First-principles data

formula & symmetry & method & result & experiment \\
\hline
Ba2Fe3O8Y & P4/mmm & r2SCAN+U & highest mode slope 6.3 cm-1/GPa; highest mode Gruneisen parameter 1.28; least Gruneisen parameter of modes from 50 cm-1 0.58; bulk modulus 139 GPa & - \\
NbVP & Pnma & r²SCAN & highest mode slope 3.3 cm-1/GPa; highest mode Gruneisen parameter 1.66; least Gruneisen parameter of modes from 50 cm-1 1.61; bulk modulus 226 GPa & - \\
Al6Ge5 & R-3c & r²SCAN & highest mode slope 6.8 cm-1/GPa; highest mode Gruneisen parameter 1.45; least Gruneisen parameter of modes from 50 cm-1 -1.2; bulk modulus 74 GPa & - \\
La2MgO4 & I4/mmm & r²SCAN & highest mode slope 9.3 cm-1/GPa; highest mode Gruneisen parameter 1.93; least Gruneisen parameter of modes from 50 cm-1 0.82; bulk modulus 148 GPa & - \\
BY & Cmcm & r2SCAN+rVV10 & highest mode slope 10.6 cm-1/GPa; highest mode Gruneisen parameter 0.77; least Gruneisen parameter of modes from 50 cm-1 0.54; bulk modulus 69 GPa & - \\
zinc tetracyanonickelate(II) (ZnNi(CN)4) & P42/mcm & r²SCAN & highest mode slope 11.8 cm-1/GPa; highest mode Gruneisen parameter 0.20; bulk modulus 39 GPa & - \\
rhombohedral BaBiO3 & R-3 & r²SCAN & highest mode slope 6.0 cm-1/GPa; highest mode Gruneisen parameter 1.36; least Gruneisen parameter of modes from 50 cm-1 0.41; bulk modulus 119 GPa & BaBiO3 (C2/m): bulk modulus = 157 GPa (high-pressure X-ray diffraction) \\
La3Sb5Ti & P63/mcm & r2SCAN+rVV10 & highest mode slope 5.1 cm-1/GPa; highest mode Gruneisen parameter 1.47; least Gruneisen parameter of modes from 50 cm-1 0.6; bulk modulus 65 GPa & - \\
Ba2CoO7Si2 & C2/c & r2SCAN+U & highest mode slope 6.4 cm-1/GPa; highest mode Gruneisen parameter 0.53; least Gruneisen parameter of modes from 50 cm-1 0.0; bulk modulus 81 GPa & - \\
BaCuSi4O10 & P4/ncc & r²SCAN & highest mode slope 7.8 cm-1/GPa; highest mode Gruneisen parameter 0.53; least Gruneisen parameter of modes from 50 cm-1 -9.9; bulk modulus 88 GPa & - \\
As2Ni4Sc & P42/mnm & r²SCAN & highest mode slope 3.9 cm-1/GPa; highest mode Gruneisen parameter 2.19; least Gruneisen parameter of modes from 50 cm-1 1.0; bulk modulus 168 GPa & - \\
stannite Cu2CdSnS4 & I-42m & r²SCAN & highest mode slope 6.7 cm-1/GPa; highest mode Gruneisen parameter 1.40; least Gruneisen parameter of modes from 50 cm-1 -1.6; bulk modulus 72 GPa & - \\
CaMgSn & Pnma & r²SCAN & highest mode slope 7.7 cm-1/GPa; highest mode Gruneisen parameter 1.35; least Gruneisen parameter of modes from 50 cm-1 0.5; bulk modulus 44 GPa & - \\
Mg5Se4S & Immm & r²SCAN & highest mode slope 4.8 cm-1/GPa; highest mode Gruneisen parameter 1.03; least Gruneisen parameter of modes from 50 cm-1 0.1; bulk modulus 69 GPa & - \\
ordered W0.5Mo0.5Se2 & P-6m2 & r2SCAN+rVV10 & highest mode slope 1.9 cm-1/GPa; highest mode Gruneisen parameter 0.21; least Gruneisen parameter of modes from 50 cm-1 0.21; bulk modulus 39 GPa & - \\
rock-salt silver(I) bromide & Fm-3m & r²SCAN & highest mode slope 7.4 cm-1/GPa; highest mode Gruneisen parameter 4.10; least Gruneisen parameter of modes from 50 cm-1 4.1; bulk modulus 45 GPa & bulk modulus = 40.5 GPa (300 K) \\
Al12Mn & Im-3 & r²SCAN & highest mode slope 7.5 cm-1/GPa; highest mode Gruneisen parameter 1.68; least Gruneisen parameter of modes from 50 cm-1 0.8; bulk modulus 81 GPa & - \\
Cd2CuGaTe4 & I-42m & r2SCAN+rVV10 & highest mode slope 6.3 cm-1/GPa; highest mode Gruneisen parameter 1.59; least Gruneisen parameter of modes from 50 cm-1 -0.6; bulk modulus 49 GPa & - \\
Ge2Ru2Y & I4/mmm & r²SCAN & highest mode slope 2.7 cm-1/GPa; highest mode Gruneisen parameter 1.36; least Gruneisen parameter of modes from 50 cm-1 0.5; bulk modulus 146 GPa & - \\
lanthanum hafnium oxide pyrochlore & - & r²SCAN & highest mode slope 4.9 cm-1/GPa; highest mode Gruneisen parameter 1.15; least Gruneisen parameter of modes from 50 cm-1 0.75; bulk modulus 176 GPa & - \\
AgMgGaSe3 & Cm & r2SCAN+rVV10 & highest mode slope 9.2 cm-1/GPa; highest mode Gruneisen parameter 1.65; least Gruneisen parameter of modes from 50 cm-1 -1.5; bulk modulus 56 GPa & - \\
cadmium(II) chloride (CdCl2) & R-3m & r2SCAN+rVV10 & highest mode slope 11.1 cm-1/GPa; highest mode Gruneisen parameter 1.00; least Gruneisen parameter of modes from 50 cm-1 0.16; bulk modulus 21 GPa & - \\
NaP4N7 & C2/c & r²SCAN & highest mode slope 1.0 cm-1/GPa; highest mode Gruneisen parameter 0.08; least Gruneisen parameter of modes from 50 cm-1 0.07; bulk modulus 114 GPa & - \\
HfSb & P213 & r²SCAN & highest mode slope 3.1 cm-1/GPa; highest mode Gruneisen parameter 1.86; least Gruneisen parameter of modes from 50 cm-1 1.0; bulk modulus 117 GPa & - \\
Cl8Hg2PdRb2 & C2/m & r2SCAN+rVV10 & highest mode slope 0.0 cm-1/GPa; highest mode Gruneisen parameter 0.00; least Gruneisen parameter of modes from 50 cm-1 -0.13; bulk modulus 18 GPa & - \\
SrO & Pm-3m & r²SCAN & highest mode slope 9.5 cm-1/GPa; highest mode Gruneisen parameter 7.60; least Gruneisen parameter of modes from 50 cm-1 7.6; bulk modulus 102 GPa & SrO (Fm-3m): bulk modulus = 91.2 GPa \\
CdMg30O32Zn & P4/mmm & r²SCAN & highest mode slope 4.5 cm-1/GPa; highest mode Gruneisen parameter 1.15; least Gruneisen parameter of modes from 50 cm-1 0.43; bulk modulus 166 GPa & - \\
N7ScSi4Sr & P63mc & r²SCAN & highest mode slope 4.4 cm-1/GPa; highest mode Gruneisen parameter 0.82; least Gruneisen parameter of modes from 50 cm-1 -4.7; bulk modulus 197 GPa & - \\
AgAsF6Se3 & C2/m & r2SCAN+rVV10 & highest mode slope 2.2 cm-1/GPa; highest mode Gruneisen parameter 0.09; least Gruneisen parameter of modes from 50 cm-1 -0.01; bulk modulus 28 GPa & - \\
H4MgN12P6 & Cmce & r²SCAN & highest mode slope -5.7 cm-1/GPa; highest mode Gruneisen parameter -0.19; bulk modulus 110 GPa & - \\
As2BaPt & Cmcm & r²SCAN & highest mode slope 4.3 cm-1/GPa; highest mode Gruneisen parameter 1.73; least Gruneisen parameter of modes from 50 cm-1 0.8; bulk modulus 79 GPa & - \\
C15 TiCo2 & Fd-3m & r²SCAN & highest mode slope 4.1 cm-1/GPa; highest mode Gruneisen parameter 1.99; least Gruneisen parameter of modes from 50 cm-1 0.0; bulk modulus 180 GPa & - \\